Simulation summary

tetragonal CaC2 (I4/mmm), +2.4% biaxial strain parallel to (100) | r2SCAN | lowest q = 0 optical phonon frequency ν_opt (minus sign if imaginary): 228.1 cm-1
tetragonal TiGe3 (I4/mmm) | PBEsol | electronic density of states near the Fermi level (within about 0.2 eV): 0.599 states/eV per atom | mean Fermi speed: 4.631 10⁵ m/s | Drude plasma energy ħω_p averaged over directions: 5.818 eV | in-plane Drude plasma frequency: 6.074 eV | Drude ħω_p (c-axis component): 5.268 eV | bulk resistivity × MFP, directional mean: 9.175 10⁻¹⁶ Ω m²
cubic CsAu (Pm-3m), +1% equibiaxial strain in (001), other strain components zero | PET-OMat-S (machine-learned potential) | E_strain: 0.651 meV atom⁻¹ | average in-plane stress (tensile positive): 0.244 GPa
Mg3TiB8 (P6/mmm) | PBEsol | elastic stiffness coefficient c33: 300.0 GPa | elastic stiffness coefficient c44: 109.0 GPa | highest Gamma-point phonon wavenumber of the calculated cell: 826.5 cm-1 | mixing energy relative to MgB2 and TiB2 in the P6/mmm structure: 58.65 meV atom⁻¹ | isotropic Poisson ratio (VRH): 0.167 | polycrystalline longitudinal sound velocity: 10.95 km s⁻¹
antiperovskite Ti3AlC, -2.25% equibiaxial strain in (001), other strain components zero | optB88-vdW | electronic density of states near the Fermi level (within about 0.2 eV): 0.584 states/eV per atom
tetragonal YBi2O4Cl (P4/mmm) | GW (G₀W₀@PBE) | calculated direct band gap: 2.381 eV
3R-AgInO2, +1.5% biaxial strain parallel to (0001) | PBE | atomic volume: 15.7 Å³ per atom [experiment: unstrained AgInO2 (R-3m): volume 14.63 Å³/atom (diffraction)]
tetragonal Li2CN2 (I4/mmm), +5.4% shear deformation between [100] and [001] | GW (G₀W₀@PBE) (remark: doubtful: the step to a band edge, which was taken from another method's bands, may not hold here) | calculated direct band gap: 5.946 eV
ZrTaCu2 (P-6m2) | LDA (VWN) | electronic density of states near the Fermi level (within about 0.2 eV): 0.632 states/eV per atom
D022 TaNi3 | PBEsol (remark: without LO-TO splitting) | ω_max(Γ): 253 cm-1
tetragonal SrPbTe2 (P4/mmm) | LDA (remark: doubtful: it includes the strain energy of another functional's geometry) | mixing energy relative to SrTe and PbTe in the Fm-3m structure: 24.47 meV atom⁻¹
ZnSiN2 (R3m), -4.5% biaxial strain in the (0001) plane | PBEsol | length of lattice vector a: 2.918 Å | c: 15.86 Å | volumetric mass density: 5.176 g/cm³ | average nearest-neighbor distance: 1.750 Å | min. N–1NN distance: 1.635 Å | longest N bond length in the first coordination shell: 2.062 Å
trigonal BaAlGeH (P3m1), under 4 GPa pressure | PBEsol | calculated energy gap: 0.62 eV
orthorhombic Ti2NbMoN4 (Cmmm) | PBEsol | ΔH_f: -1.32 eV atom⁻¹
tetragonal TiAg (P4/nmm) | r2SCAN | in-plane ρ_0 × λ (⊥ c): 11.45 10⁻¹⁶ Ω m² | c-axis resistivity–mean free path product: 20.39 10⁻¹⁶ Ω m²
KNa3O2 (Pn-3m) | WC | G_Hill: 16.37 GPa | Young's modulus (Voigt–Reuss–Hill average): 43.51 GPa | highest Gamma-point phonon wavenumber of the calculated cell: 411.8 cm-1 | mixing energy relative to Na2O and K2O in the Fm-3m structure: 63.24 meV atom⁻¹ | isotropic Poisson ratio (VRH): 0.329 | polycrystalline longitudinal sound velocity: 5.214 km s⁻¹